1. Pd-Hf-In compound Pd2HfIn (Fm-3m): r²SCAN shear modulus 38 GPa, Young's modulus 107 GPa
2. potassium vanadium oxide KVO3 (Pbcm): HSE06 calculated least direct gap 4.62 eV [measured: band gap 3.1 eV (powder, 295 K, diffuse reflectance)]
3. MgCl2 (Fm-3m): vdW-DF-cx calculated band gap 3.46 eV [measured: MgCl2 (R-3m): band gap 7.5 eV (estimated from Cl K X-ray emission and absorption spectra)]
4. NbVP (Pnma): GGA-PBE bulk modulus 216 GPa
5. sodium lanthanum bromide Na3LaBr6 (P2_1/c): r²SCAN+rVV10 calculated band gap 3.27 eV
6. MgSO4 (P3_121): r²SCAN magnetic moment 0.00 μB/atom
7. NaCoIn5 (P4/mmm): r²SCAN bulk modulus 50 GPa
8. actinium platinum antimonide AcPtSb (F-43m): optB86b-vdW volume 28.7 Å³/atom
9. Fe4Ba4O9F2 (C2): r²SCAN largest altermagnetic splitting 0.30 eV, mean altermagnetic splitting 0.065 eV, lead of the best altermagnetic order over the best other 65.5 meV per magnetic atom
10. copper rhodium sulfide CuRhS2 (P3m1): HSE06 calculated least direct gap 1.71 eV
11. AgTaF9 (P1): r²SCAN+rVV10 density 5.19 g/cm³, energy above competing phases 72 meV/atom, cohesive energy 4.04 eV/atom
12. Sc3Ga2Si (Cmcm): r²SCAN density 4.33 g/cm³, energy above competing phases 0 meV/atom, cohesive energy 4.49 eV/atom, states at Fermi level 0.71 per eV per atom